Calculations on ordered Al<sub>0.75</sub>Ga<sub>0.25</sub>As (P-43m) ((111) biaxial strain, ε = -2.25%) with revPBE+D3(BJ) yield a V/N of 21.6 Å³/atom.
Calculations on ordered Sn<sub>0.625</sub>Si<sub>0.375</sub> (P3m1) with PET-OMAD-S (machine-learned potential) yield a Voigt–Reuss–Hill shear modulus of 15.54 GPa, an aggregate Young's modulus Y (VRH) of 42.31 GPa, an elastic tensor component C<sub>11</sub> of 77.04 GPa, an elastic tensor component C<sub>12</sub> of 37.55 GPa, an elastic tensor component C<sub>13</sub> of 32.55 GPa and an elastic tensor component C<sub>33</sub> of 98.49 GPa.
With LDA, we obtain for NaBrF (I4/mmm) (remark: doubtful; without LO-TO splitting) a maximum zone-center phonon frequency (no LO-TO splitting) of 367 cm⁻¹.
Calculations on GaBAs<sub>2</sub> (P-4m2) (same cell size and shape as GaBP<sub>2</sub>) with r2SCAN yield a calculated minimum vertical band gap of 0.663 eV.
Calculations on ordered In<sub>0.75</sub>Ga<sub>0.25</sub>Se (P3m1) (under uniaxial strain of -0.75% in the [1-100] direction) with HSE06@PBE yield a calculated bandgap of 1.01 eV.
Calculations on HInO<sub>2</sub> (Pmn2<sub>1</sub>) ((001) biaxial strain, ε = -2.4%) with PBE yield an electron effective mass m* of 0.24 m0.
With SevenNet-0 (machine-learned potential), we obtain for rock-salt ytterbium(II) oxide a V/N of 13.4 Å³/atom. In the lab, YbO (Fm-3m) shows a volume of 14.35 Å³/atom (diffraction).
Calculations on ZrSnS2Se2 (Cm) (-2.4% biaxial strain in the (100) plane) with LDA yield a DOS near E<sub>F</sub> (about ±0.2 eV) of 0.185 states/eV per atom, a strain-induced change in total energy of 10.00 meV atom⁻¹ and an avg. in-plane stress (+ = tension) of -3.105 GPa.
Calculations on Ga4PAs3 (I-42m) with PBE yield a calculated minimum vertical band gap of 0.490 eV. Experimentally, Ga4PAs3 (alloy, F-43m) has a band gap of 1.72 eV (film, photoluminescence).
With PET-MAD-S 1.6+D3(BJ) (machine-learned potential), we obtain for Al<sub>3</sub>AsSb<sub>2</sub> (P3m1) ((11-20) biaxial strain, ε<sub>∥</sub> = +3%, ε<sub>⊥</sub> = 0) a minimum optical phonon frequency ω<sub>min</sub> at the Γ point (imaginary modes negative) of 51.52 cm⁻¹.
Calculations on Al5As4Sb (R3m) (+0.8% uniaxial strain along [0001]) with GFN1-xTB (tight binding) yield a strain-induced change in total energy of 0.430 meV atom⁻¹ and a σ<sub>uniaxial</sub> (tensile > 0) of 0.756 GPa.
Calculations on GeGaSbSe<sub>4</sub> (I-4m2) with PBEsol yield a mass density of 5.781 g/cm³, a mean nearest-neighbor separation of 2.598 Å, an a of 5.567 Å, a cell parameter along the c axis of 10.75 Å and an avg. NN distance at the Ga site (6 neighbors) of 2.697 Å.
With PBE+D3(BJ), we obtain for VReS3Se (P3m1) a DOS near E<sub>F</sub> (about ±0.2 eV) of 0.694 states/eV per atom, an electron spin polarization in an energy window around E<sub>F</sub> of -4.08 % and a largest local spin magnetic moment μ<sub>spin</sub> of 0.527 Bohr magnetons.
Calculations on nitratine (NaNO3) (R-3c) with r2SCAN yield a V/N of 12.0 Å³/atom. Experimentally, it has a volume of 12.48 Å³/atom (293 K, diffraction).
With LDA, we obtain for Sr<sub>3</sub>SO<sub>6</sub> (Cmcm) (at 2 gigapascals) an electron effective mass m* of 0.52 m0.
With PET-OMAD-S (machine-learned potential), we obtain for LiKH2S2 (P-4m2, No. 115) (at 16 GPa) a V/N of 12.6 Å³/atom.
With PET-MAD-S 1.6 (machine-learned potential), we obtain for InGaAsBi (Pmm2) ((100) biaxial strain, ε = -2.4%) a V/N of 29.3 Å³/atom.
With PBE, we obtain for osmium silicide (Os<sub>3</sub>Si) (Fm-3m) a V/N of 14.2 Å³/atom.
Calculations on scandium zinc indium carbide (Sc<sub>6</sub>ZnInC<sub>2</sub>) (P4/mmm) with PBE yield a DOS near E<sub>F</sub> (about ±0.2 eV) of 0.771 states/eV per atom.
With PBEsol, we obtain for europium(II) oxide (EuO) (R3m) (remark: not the ground state) a mass density of 7.139 g/cm³, a mean nearest-neighbor separation of 2.329 Å, an a of 3.800 Å, a cell parameter along the c axis of 9.372 Å and an avg. NN distance at the Eu site (4 neighbors) of 2.332 Å. Experiment gives EuO (cubic, Fm-3m) a density of 8.16 g/cm³ (theoretical density).
With r2SCAN, we obtain for magnesium cadmium zinc telluride (Mg<sub>2</sub>Cd<sub>3</sub>ZnTe<sub>6</sub>) (C222) (under uniaxial strain of +1% in the [100] direction) an electron effective mass m* of 0.14 m0.
Calculations on Ag3Au3GaSb (R3m) with PBE yield a mass density of 12.11 g/cm³, a mean nearest-neighbor separation of 2.838 Å, an a of 4.727 Å and a mean first-shell distance ⟨R⟩ for the Au site of 3.064 Å.
With PET-MAD-S 1.6+D3(BJ) (machine-learned potential), we obtain for ScIn2GaN4 (Cm) a V/N of 14.1 Å³/atom.
With LDA, we obtain for ordered Sn<sub>0.25</sub>Ge<sub>0.375</sub>Si<sub>0.375</sub> (P3m1) (at 8 gigapascals) (remark: without LO-TO splitting) a maximum zone-center phonon frequency (no LO-TO splitting) of 460 cm⁻¹.